{"formula": "Na3Cu3SeS2", "sg": "Cmcm", "xc": "HSE06", "computed minimum vertical gap between the valence and conduction bands [eV]": 1.46, "computed Eg^SOC [eV]": 1.45}
{"formula": "ordered SnTe0.5Se0.5", "sg": "P2_1/m, no. 11", "case": "temperature: 900, bands: hse06, carriers: electrons, doping: 19", "xc": "phonons at Γ and the response to a field (r2SCAN+rVV10)", "static permittivity entered in the AMSET transport calculation": 34.1, "polar phonon effective energy ħω_eff [meV]": 19}
{"formula": "MgBeTe2", "sg": "Pna2_1, no. 33", "case": "temperature: 300", "xc": "Boltzmann equation in PET-MAD, on a structure that the potential relaxed and DFT didn't", "mean phonon thermal conductivity κph at 300 K from the Peierls-Boltzmann equation with a learned interatomic potential [W m⁻¹ K⁻¹]": 14.31, "lattice thermal conductivity along the most conductive direction at 300 K from the Boltzmann transport equation with a machine-learned potential [W m⁻¹ K⁻¹]": 14.94, "κL along the lowest-κ direction at 300 K (MLIP, BTE) [W m⁻¹ K⁻¹]": 13.94, "ratio of maximum to minimum directional lattice thermal conductivity at 300 K from the Boltzmann transport equation with a machine learning interatomic potential": 1.07, "MLIP-BTE average κ_lat at 300 K with no isotope scattering [W m⁻¹ K⁻¹]": 16.50, "mean frequency-normalised phonon linewidth at 300 K from MLIP-based Boltzmann transport [%]": 0.58}
{"formula": "RuIr3In4", "sg": "Im-3m, no. 229", "xc": "r2SCAN+rVV10", "heat of formation [eV per atom]": -0.15}
{"formula": "Co3Ge4Si3", "sg": "Im-3m, no. 229", "case": "(100) facet, spin polarisation off", "xc": "r2SCAN", "surface energy per unit area [J m-2]": 1.09}
{"formula": "LuAuSi", "sg": "F-43m", "case": "carriers: holes", "xc": "full matrix elements in PBEsol, on HSE06's bands", "hole mobility calculated with full matrix elements [cm2/V·s]": 1200}
{"formula": "Zr2NbBeB5", "sg": "P3m1, no. 156", "xc": "r2SCAN", "ρph(300 K) along the best-conducting direction (r2SCAN) [uOhm cm]": 10.49}
{"formula": "CaV2W4S12", "sg": "P-31m", "xc": "r2SCAN+rVV10", "heat of formation [eV per atom]": -1.11}
{"formula": "Rb6PdGe2S8", "sg": "P-1, no. 2", "xc": "HSE06", "computed minimum vertical gap between the valence and conduction bands [eV]": 3.00, "computed Eg^SOC [eV]": 3.00}
{"formula": "SiC (silicon carbide)", "sg": "P-3m1, no. 164", "xc": "HSE06", "computed band gap Eg [eV]": 1.25, "observed": "SiC (4H polytype, P63mc): band gap = 3.26 eV"}
{"formula": "Rb3In3BiSb2", "sg": "P4/nmm, no. 129", "xc": "r2SCAN+rVV10", "median-to-maximum ratio of the plasma frequencies along the three principal axes": 1, "total solar absorptance of a smooth, flat surface [%]": 58, "daylight transmittance at a film thickness of 10 nm [%]": 38, "negative of the ratio of the real to the imaginary part of the permittivity at 1550 nm": 2.73, "R at 1550 nm [%]": 67, "reflectance contrast between polarisations at 1550 nm [points]": 67}
{"formula": "K2LiCoH6", "sg": "Pnnm, no. 58", "xc": "r2SCAN+rVV10", "mean atomic volume [Å³ per atom]": 12.2}
{"formula": "HfNb11In2Sb2", "sg": "Fmm2, no. 42", "xc": "r2SCAN", "rigidity modulus [GPa]": 41, "tensile modulus [GPa]": 112}
{"formula": "KRhSe2", "sg": "R-3m, no. 166", "case": "temperature: 300", "xc": "self-consistent phonons (a learned potential corrected by r2SCAN+rVV10, on DFT's structure as the potential relaxed it when warm)", "SCPH lowest static phonon frequency of the superlattice at 300 K with an interatomic potential corrected to the r2SCAN level [cm^-1]": 39, "lowest static phonon frequency among unit-cell-doubling modes at 300 K from SCPH using an r²SCAN-corrected interatomic potential [cm^-1]": 39, "static SCPH frequency of the lowest zone-center optical mode at 300 K using an r2SCAN-corrected MLIP [cm^-1]": 106, "lowest optical phonon frequency at q = 0 in the static limit, if the mode is polar, at 300 K from SCPH with a machine-learned potential corrected to r2SCAN [cm^-1]": 106, "SCPH anharmonicity parameter σ at T = 300 K with an interatomic potential corrected to the r2SCAN+rVV10 level": 0.19, "mean atomic volume at 300 K by SCPH with an r²SCAN-corrected machine-learned force field [Å³ per atom]": 22.75}
{"formula": "Ba3FeMoTcO9", "sg": "P4mm, no. 99", "case": "wavelength: 555, thickness: 200", "xc": "r2SCAN", "a* (+ red, − green)": -1, "b* component in CIE L*a*b* color space": 22, "C*": 22, "total solar absorptance of a smooth, flat surface [%]": 75, "daylight transmittance at a film thickness of 200 nm [%]": 1, "width of the spectral range with hyperbolic behavior [eV]": 0.48}
{"formula": "SrGe3Si4", "sg": "P-3m1", "xc": "r2SCAN", "mass density [g cm⁻³]": 3.86, "energy above the lowest-energy combination of other phases [meV atom⁻¹]": 42, "cohesive energy [eV per atom]": 4.19, "N(EF) [per eV per atom]": 0.03}
{"formula": "Sc6Fe16Ga7Ge", "sg": "Fm-3m, no. 225", "xc": "r2SCAN, at 300 K with vibrations", "V(300 K) from r2SCAN with phonon contributions [Å³ per atom]": 14.95}
{"formula": "ordered Ga0.5Al0.5GeSi2Te", "sg": "R3m, no. 160", "xc": "r2SCAN+rVV10", "energy above the lowest-energy combination of other phases [meV atom⁻¹]": 29}
{"formula": "Bi12O17(CO3)", "sg": "R3", "case": "(11-20) surface", "xc": "r2SCAN", "surface energy per unit area [J m-2]": 0.52}
{"formula": "CuFe4Au3O8", "sg": "R-3m, no. 166", "xc": "r2SCAN+U", "mass density [g cm⁻³]": 8.54, "energy above the lowest-energy combination of other phases [meV atom⁻¹]": 72}
{"formula": "Tl4Zr3Se8", "sg": "R-3m, no. 166", "xc": "r2SCAN+rVV10", "mass density [g cm⁻³]": 7.09, "energy above the lowest-energy combination of other phases [meV atom⁻¹]": 68, "cohesive energy [eV per atom]": 4.35}
{"formula": "Ca4O3", "sg": "R-3m", "xc": "rev-vdW-DF2", "mass density [g cm⁻³]": 2.96, "energy above the lowest-energy combination of other phases [meV atom⁻¹]": 80, "N(EF) [per eV per atom]": 0.26}
{"formula": "Mn2C", "sg": "Pnnm, no. 58", "xc": "r2SCAN", "magnetic moment per atom [μ_B/atom]": 1.77}
{"formula": "Ra2PbTiO6", "sg": "P6_3/mmc, no. 194", "xc": "HSE06", "computed minimum vertical gap between the valence and conduction bands [eV]": 1.87}
{"formula": "CuAsTeSe", "sg": "Pnma, no. 62", "case": "temperature: 300", "xc": "r2SCAN+rVV10", "lattice contribution to the c-axis thermal conductivity at 300 K from Boltzmann transport theory at the r2SCAN level [W m⁻¹ K⁻¹]": 0.87}
{"formula": "Pb7Bi4Te11Se2", "sg": "C2/m, no. 12", "xc": "r2SCAN+rVV10", "rigidity modulus [GPa]": 18, "tensile modulus [GPa]": 46}
{"formula": "Pb4MgSeS4", "sg": "I4/m, no. 87", "case": "gap: HSE06, wavelength: 589, thickness: 500", "xc": "r2SCAN+rVV10 with independent particles and HSE06's gap, where absorption reaches 1 per μm", "remark": "by direct transitions alone, 0.12 eV above the indirect gap", "threshold energy hν for an absorption coefficient of 1 per micron [eV]": 1.69}
{"formula": "Ba2AlNbO6", "sg": "Fm-3m", "case": "(110) surface", "xc": "r2SCAN", "VBM depth below vacuum [eV]": 6.06}
{"formula": "InHfTaO6", "sg": "P42nm", "xc": "r2SCAN", "magnetic moment per atom [μ_B/atom]": 0.00}
{"formula": "NaSbTe2", "sg": "R-3m, no. 166", "xc": "r2SCAN+rVV10", "mean atomic volume [Å³ per atom]": 31.1}
{"formula": "Cu3TaSe4 (copper tantalum selenide)", "sg": "P-43m, no. 215", "xc": "B3LYP", "computed band gap Eg [eV]": 2.94, "observed": "band gap = 2.43 eV (powder, optical absorption)"}
{"formula": "TiSi2N4", "sg": "P6_3/mmc, no. 194", "xc": "HSE06", "mean atomic volume [Å³ per atom]": 10.9}